Calculated properties

| Compound | Symmetry | System | Method | Remark | Result | experiment |
|---|---|---|---|---|---|---|
| Hf2FeCo3 | P63/mmc | - | LDA | - | magnetic moment 0.09 μB/atom | - |
| C7H8N4Te | P21 | -2% biaxial strain parallel to (010) | rVV10 | doubtful | hole mass (harmonic mean over directions) 3.172 m_e | - |
| Al2Ir3Sr | P6/mmm | - | RPA@r2SCAN | - | formation energy -0.63 eV/atom | - |
| zinc sulfide (ZnS) | P3m1 | - | r2SCAN | - | volume 19.6 Å³/atom | ZnS (10-layer polytype, P63mc): volume = 19.76 Å³/atom (diffraction) |
| Bi3In3SeTe5 | Cm | - | PBEsol | - | volume 32.3 Å³/atom | - |
| NaHSe | P21/m | - | TASK | - | electron effective mass 0.72 m_e | - |
| Ti2VNi3 | R-3m | +2% uniaxial strain along [1-100] | r2SCAN | - | lattice constant a 4.892 Å; lattice constant c 11.43 Å; density 6.866 g/cm³; mean distance to the nearest neighbour 2.481 Å; shortest distance from Ni to its first shell of neighbours 2.365 Å; longest distance from Ni to its first shell of neighbours 2.446 Å | - |
| B2 plutonium monosulfide | - | - | r2SCAN | - | elastic constant C12 59.73 GPa; elastic constant C44 45.52 GPa; largest spin moment on one atom 5.676 μB; Poisson's ratio (Hill average) 0.284; longitudinal speed of sound in a polycrystal 3.692 km/s; transverse speed of sound in a polycrystal 2.029 km/s | - |